Computed values

L12 ScPt3 in Pm-3m, Y substituting for Sc, 1 in 8
functional: r²SCAN
remark: doubtful
density of states within about 0.4 eV of the Fermi energy: 0.603 states/eV per atom

HfNiSi4Ti2 in Pm, manganese-for-titanium substitution (MnTi) (8-fold site), doped with 12.5% manganese
functional: vdW-DF-cx
density of states within about 0.4 eV of the Fermi energy: 0.562 states/eV per atom
spin polarization around the Fermi energy: 0.02 %
net spin magnetisation per cell: 1.66 μB
largest on-site spin moment: 2.038 μB

C14 Laves phase TiFe2 in P63/mmc
functional: RPBE
remark: doubtful
density of states within about 0.4 eV of the Fermi energy: 1.111 states/eV per atom
spin polarization around the Fermi energy: -8.25 %
largest on-site spin moment: 1.536 μB
measured: ordered moment = 1.4 μB (for Fe, the largest, on the 6h site, at 4 K)

epsilon-OTi, lead-for-titanium substitution (PbTi) (6-fold site), doped with 5.56% lead
functional: GFN1-xTB (tight binding)
density of states within about 0.4 eV of the Fermi energy: 1.303 states/eV per atom

CaO9Sr2Ta3 in P4/mmm
functional: GGA-PBEsol
density of states within about 0.4 eV of the Fermi energy: 0.228 states/eV per atom

MoNTa in P4/nmm, carbon-for-nitrogen substitution (CN), 1-in-8 replacement
functional: LAK
density of states within about 0.4 eV of the Fermi energy: 0.245 states/eV per atom

NiSi2 in Fm-3m, Bi substituting for Si, 25% Bi
functional: DFT-LDA
density of states within about 0.4 eV of the Fermi energy: 0.424 states/eV per atom

Hf2N7Ti5 in P-1, bismuth-for-titanium substitution (BiTi) (site 3 of 3), 1-in-10 replacement
functional: GGA-PBE
density of states within about 0.4 eV of the Fermi energy: 0.366 states/eV per atom

NbWSSe3 in P3m1, As substituting for Se (site 3 of 6), 16.7% As
functional: optB88-vdW
density of states within about 0.4 eV of the Fermi energy: 0.599 states/eV per atom

HfN3Zr2 in P-3m1
functional: GGA-PBEsol
density of states within about 0.4 eV of the Fermi energy: 0.318 states/eV per atom

S3SnTeTi in P3m1, neutral tellurium interstitial (Te_i), periodic cell with 24 atoms
functional: PBE+D3(BJ)
density of states within about 0.4 eV of the Fermi energy: 0.368 states/eV per atom

Bi2Se in P-3m1, neutral vacancy on the bismuth sublattice (VBi) (site 2 of 4), periodic cell with 36 atoms
functional: AM05
remark: doubtful
density of states within about 0.4 eV of the Fermi energy: 0.389 states/eV per atom